## Al3InP4 (space group P-43m, cubic), ε_biax = +1% in the (001) plane, all other strains zero
DFT (PBEsol) results
remark: without LO-TO splitting
ω_max(Γ): 412 cm⁻¹

## CdSb (space group Pbca, orthorhombic), (001) biaxial strain, ε = -1.5%
MACE-MPA-0+D3(BJ) (machine-learned potential) results
cell volume per atom: 28.4 Å^3/atom
observed: unstrained CdSb (Pbca): volume = 28.46 Å³/atom (diffraction)

## cubic perovskite LaAlO3, uniaxially strained by +2% along [110], zero transverse strain
DFT (PBE) results
remark: without LO-TO splitting
ω_max(Γ): 633 cm⁻¹

## CoPtNi2Si4 (space group Pm), -1% biaxial strain in the (010) plane
DFT (PBE) results
maximum distance from Co to its first-shell neighbors: 2.821 angstrom
ε_⊥ (normal to the (010) plane): 1.424 %

## Pt3NiAl4 (space group R3, rhombohedral)
r2SCAN meta-GGA results
cell volume per atom: 14.0 Å^3/atom

## ZrCl4 (space group P2/c)
DFT-LDA results
remark: doubtful
hole effective mass (harmonic mean over directions): 1.751 m_e

## CuSn2 (space group Amm2), at 1.5 GPa
DFT (PBEsol) results
unit-cell parameter a: 4.038 angstrom
b: 3.317 angstrom
lattice constant c: 19.33 angstrom
crystallographic density D_x: 7.721 g/cm3
avg. NN distance r_NN: 2.768 angstrom
mean first-shell distance at the Sn site: 3.068 angstrom

## W3Mo2 (space group C2/m, monoclinic), (001) biaxial strain, ε = +0.8%
LAK results
average DOS within approximately ±0.2 eV of the Fermi level: 0.427 states/eV per atom

## Ge3Si3C2 (space group R3m, rhombohedral)
PET-OMat-S (machine-learned potential) results
enthalpy of formation: 0.44 eV atom⁻¹

## cubic SrZrO3
r²SCAN+rVV10 results
calculated band gap: 3.82 eV

## MoAlGe (space group P3_212, trigonal), (0001) biaxial strain, ε = -1.2%
CHGNet 0.3.0 (machine-learned potential) results
cell volume per atom: 15.2 Å^3/atom

## PbSnSe2 (space group P4/mmm, tetragonal)
PET-OMat-S (machine-learned potential) results
cell volume per atom: 29.0 Å^3/atom

## InGa2AlSb4 (space group Pmm2, orthorhombic), uniaxially strained by -1% along [100]
PET-OMAD-S (machine-learned potential) results
cell volume per atom: 30.0 Å^3/atom

## InPb2NbO6 (space group P4/mmm, tetragonal)
r2SCAN meta-GGA results
remark: doubtful
electron effective mass: 0.46 m_e

## CdZnGa4O8 (space group F-43m)
HSE06@PBE results
calculated band gap: 3.60 eV

## Y2Al5N7 (space group R-3m, rhombohedral)
PET-MAD-S 1.6 (machine-learned potential) results
bulk modulus: 214 GPa

## MgCdTe2 (space group P3m1, trigonal), uniaxially strained by -3% along [11-20]
PET-MAD-S 1.6 (machine-learned potential) results
E(ε) − E(0): 3.452 meV per atom
uniaxial stress σ (positive in tension): -1.068 GPa

## Pb3SnZr2O9 (space group Cmmm, orthorhombic)
r2SCAN meta-GGA results
cell volume per atom: 14.2 Å^3/atom

## CrCuInAl (space group P4mm, tetragonal)
DFT (PBE) results
remark: not the ground state
total magnetic moment per atom: 0.62 μB per atom

## CdZnO2 (space group P3m1, trigonal)
DFT-LDA results
cell volume per atom: 13.4 Å^3/atom

## Si2N2O (space group Cmc2_1, orthorhombic), ε_biax = +3% in the (010) plane, all other strains zero
DFT (PBE) results
electron effective mass: 0.44 m_e

## TiZn (space group R-3m, rhombohedral)
AM05 results
calculated band gap: 0.00 eV

## Al4PAs3 (space group I-42m, tetragonal)
DFT (PBE) results
electron effective mass: 0.31 m_e

## Ba3NiP2O9 (space group P63/mmc)
r2SCAN meta-GGA results
largest local spin magnetic moment μ_spin: 1.740 μB

## TiSnS2Se2, isolated sheet
PBEsol+SOC results
calculated band gap: 0.00 eV

## Pd5NiGe3 (space group Amm2), -2.4% biaxial strain in the (001) plane
r2SCAN meta-GGA results
cell volume per atom: 14.3 Å^3/atom

## Pb3HgSnS5 (space group I4mm, tetragonal), pressurized to 2 GPa
vdW-DF-cx results
calculated band gap: 0.00 eV

## In5Cl9 (space group R-3c, rhombohedral), (0001) biaxial strain, ε = +2.4%
HSE06 hybrid DFT results
calculated band gap: 3.71 eV

## PdNi3Si4 (space group Pm, monoclinic), (001) biaxial strain, ε = +0.75%
DFT (PBEsol) results
average DOS within approximately ±0.2 eV of the Fermi level: 0.258 states/eV per atom
E(ε) − E(0): 1.217 meV per atom
⟨σ_∥⟩ (tension positive): 2.208 GPa

## AlMoN2 (space group P63/mmc)
DFT (PBE) results
cell volume per atom: 9.5 Å^3/atom

## cubic BaTiO3 (space group Pm-3m), -1% uniaxial strain along [111]
rigid-ion Morse (force field) results
E(ε) − E(0): 1.255 meV per atom
uniaxial stress σ (positive in tension): -3.138 GPa

## NaBiZr2O6 (space group P4mm, tetragonal)
r2SCAN meta-GGA results
electron effective mass: 1.00 m_e